First-principles data

| Formula | Space group | Case | Method | Remark | Result | measured |
|---|---|---|---|---|---|---|
| AlAs3Ga4N2 | R3m, No. 160 | at 10 gigapascals | DFT-PBEsol | - | average DOS within approximately ±0.2 eV of the Fermi level 0.089 states/eV per atom | - |
| GeLaRu2Si | I4mm, No. 107 | (001) biaxial strain, ε = +2.25% | DFT-HSE06 | - | average DOS within approximately ±0.2 eV of the Fermi level 0.323 states/eV per atom | - |
| AsCuFeS6Sb | R3, No. 146 | - | DFT-r2SCAN | - | average DOS within approximately ±0.2 eV of the Fermi level 0.392 states/eV per atom; electron spin polarization in an energy window around EF -21.48 %; maximum site-projected spin moment 0.800 μB | - |
| MoNbSe6W | Cm, No. 8 | at 2 gigapascals | GFN1-xTB (tight binding) | - | average DOS within approximately ±0.2 eV of the Fermi level 0.682 states/eV per atom | - |
| ordered Hf1.5Ti1.5Ir | R32, No. 155 | - | DFT-HSE06 | - | average DOS within approximately ±0.2 eV of the Fermi level 0.812 states/eV per atom | - |
| SSe3SnTi | Pm, No. 6 | - | rev-vdW-DF2 | - | average DOS within approximately ±0.2 eV of the Fermi level 0.280 states/eV per atom | - |
| CGe3Si2 | P3m1, No. 156 | +1.5% [11-20]/[0001] shear strain | DFT-r2SCAN | - | average DOS within approximately ±0.2 eV of the Fermi level 0.090 states/eV per atom; total energy per atom referenced to zero strain 0.779 meV/atom; tangential stress 0.925 GPa | - |
| Nb2Se3 | P2_1/m, No. 11 | (100) biaxial strain, ε = +1.2% | r2SCAN+SOC | - | average DOS within approximately ±0.2 eV of the Fermi level 0.470 states/eV per atom | - |
| L12 FePt3 | Pm-3m, No. 221 | uniaxial strain ε = +1.6% along [111] | SCAN | not the ground state | average DOS within approximately ±0.2 eV of the Fermi level 0.812 states/eV per atom; Fermi-surface average of vF 4.128 10⁵ m/s; electron spin polarization in an energy window around EF -19.41 %; maximum site-projected spin moment 3.552 μB | unstrained FePt3 (Pm-3m): ordered moment = 3.3 μB (for Fe, neutron diffraction) |
| Hf2PtSi4Ta | Pmm2, No. 25 | - | r2SCAN-L | - | average DOS within approximately ±0.2 eV of the Fermi level 0.538 states/eV per atom | - |
| Co4Ru5 | I4/mmm | +2% uniaxial strain along [110] | DFT-PBEsol | - | average DOS within approximately ±0.2 eV of the Fermi level 1.248 states/eV per atom; total energy per atom referenced to zero strain 5.219 meV/atom; uniaxial stress (+ tensile, − compressive) 7.087 GPa | - |
| ordered TaW0.5Mo2.5 | I4/mmm, No. 139 | - | DFT-PBEsol | - | average DOS within approximately ±0.2 eV of the Fermi level 0.494 states/eV per atom; Voigt–Reuss–Hill shear modulus 121.5 GPa; Young's modulus (Voigt–Reuss–Hill average) 316.9 GPa; elastic tensor component C11 421.3 GPa; elastic tensor component C12 221.6 GPa; elastic tensor component C13 166.8 GPa | - |